{"compound": "Mo4Cu4NaK3N8", "space_group": "No. 119", "method": "DFT-PBE", "density of states within about 0.4 eV of the Fermi level [states/eV per atom]": 0.565}
{"compound": "CoPd", "space_group": "No. 166", "method": "optB86b-vdW", "remark": "not the ground state", "density of states within about 0.4 eV of the Fermi level [states/eV per atom]": 1.642, "largest spin moment on one atom [μB]": 1.869, "experiment": "CoPd (alloy, Fm-3m): ordered moment 2 μB (for Co, neutron diffuse scattering)"}